Ca2MnTaO6 (P21/m) / DFT-r2SCAN / theoretical density 5.82 g/cm^3 / ΔE vs. competing phases 15 meV per atom / cohesive energy 6.27 eV/atom; vs experiment: CaMn0.5Ta0.5O3 (alloy, orthorhombic perovskite, Pnma): density 5.811 g/cm³ (X-ray density)
Ir3Ge (I4/mcm) / DFT-r2SCAN / B0 303 GPa
YRhO3 (Pnma) / first-order quasi-harmonic phonons in HSE06 (with r2SCAN's k-mesh correction) / quasi-harmonic atomic volume at 300 K (HSE06) 11.40 Å³ per atom / fraction of the positive contribution to thermal expansion canceled by modes with negative Grüneisen parameters at 300 K (HSE06) 0.00 %
LuZn3N3 (P63/mmc) / DFT-r2SCAN / net spin moment 0.00 μ_B/atom
ScIrAl (Pnma), (102) surface / DFT-r2SCAN / work function 3.78 eV
Y2Ni2In (P4/mbm) / DFT-r2SCAN / net spin moment 0.00 μ_B/atom
II-Ni4Nb2O9, neutral vacancy on the oxygen sublattice, oxygen-rich environment / r2SCAN+U+rVV10 / formation enthalpy 5.29 eV
Nd2Au5Zn5 (Pmmm), (011) facet / DFT-r2SCAN / surface energy σ 1.10 J m-2
SrZn2N2 (P-3m1) / DFT-HSE06 / computed electronic band gap 1.66 eV; vs experiment: band gap 1.6 eV (powder)
Sr2Mg12Pt7 (P-6) / DFT-r2SCAN / theoretical density 7.24 g/cm^3 / ΔE vs. competing phases -4 meV per atom / cohesive energy 3.80 eV/atom / DOS(EF) 0.33 per eV per atom
TiNbN2 (P4/mmm) / r2SCAN, for its lowest face / E_surf 1.30 J m-2 / electron work function 2.91 eV
LaPa2O6 (Immm) / DFT-HSE06 / ΔEf -3.79 eV/atom
CoCu (R-3m) / DFT-r2SCAN / net spin moment 0.90 μ_B/atom
Er4Pb2C (I4/mmm) / DFT-r2SCAN / theoretical density 10.21 g/cm^3 / ΔE vs. competing phases -23 meV per atom / DOS(EF) 0.07 per eV per atom
τ-MnAl (P4/mmm), (100) facet / DFT-r2SCAN / work function 4.10 eV
Tl2WO4 (C2) / DFT-r2SCAN / average volume per atom 19.7 Å³ per atom
Ti12Ga3Ge (P-6m2), (0001) surface / the study of adsorption in HSE06+D4 (starting from r2SCAN's structures) (remark: on one of two sides that nearly tie) / H adsorption energy (HSE06+D4) -1.63 eV
cristobalite-like GeSe2 (I-42d), (110) facet / r2SCAN+rVV10 / electron affinity at the semilocal level 4.30 eV / ionization energy (IE) calculated with a semilocal XC functional 6.10 eV
CaIrSn (Pnma) / DFT-r2SCAN / ΔEf -0.64 eV/atom
Sc5Ge3 (P63/mcm), (0001) facet / DFT-r2SCAN / work function 2.63 eV
Ag2ZnSnTe3S (Cm) / DFT-HSE06 / computed minimum direct energy gap 0.46 eV
NaDyW2O8 (P2/c) / DFT-HSE06 / ΔEf -2.55 eV/atom
ZnIn3AsSe4 (P1) / r2SCAN+rVV10 / theoretical density 5.42 g/cm^3 / ΔE vs. competing phases 6 meV per atom / cohesive energy 3.26 eV/atom
Ag2HgSnSe4 (I-4) / r2SCAN+rVV10 / theoretical density 6.37 g/cm^3 / ΔE vs. competing phases 11 meV per atom / cohesive energy 2.94 eV/atom; vs experiment: Ag2HgSnSe4 (orthorhombic, Pmn21): density 6.523 g/cm³ (calculated from X-ray cell)
LaAsS4 (P21/m) / rev-vdW-DF2 / ΔEf -0.95 eV/atom
Zr3AlC (Cmcm), dilute W solute / DFT-r2SCAN / W solution energy E_sol 1.13 eV / enthalpy of solution of W at saturation 1.32 eV / W solute misfit volume ΔV -2.6 Å3
ErZnAsO (P4/nmm), (102) surface / RPBE / RPBE ΔE_ads(*H) 0.48 eV
SrLuCuS3 (Cmcm) / DFT-HSE06 / minimum anti-site pair energy 1.93 eV
NaYIrO4 (Pnma), (110) facet / DFT-r2SCAN / surface energy σ 1.14 J m-2
CdUF6 (Fm-3m) / DFT-HSE06 / computed electronic band gap 3.52 eV
As4Se3 (R-3m) / r2SCAN+rVV10 / theoretical density 5.55 g/cm^3 / ΔE vs. competing phases 34 meV per atom / cohesive energy 2.97 eV/atom / DOS(EF) 0.02 per eV per atom
Er2GeS (R-3m) / DFT-r2SCAN (remark: 4f levels left out) / computed electronic band gap 0.00 eV